Simulation summary

formula & space group & system & theory & calculated smallest direct gap [eV] & expt. \\
\hline
HfO$_7$Sc$_2$Si & Cm & lattice fixed to that of Sc$_2$GeSiO$_7$ & HSEsol & 6.519 & - \\
h-BN & - & - & GW (G₀W₀@LDA) & 4.977 & BN (hexagonal (h-BN), P63/mmc): smallest direct gap 6.4 eV (film, 300 K, photocurrent spectroscopy) \\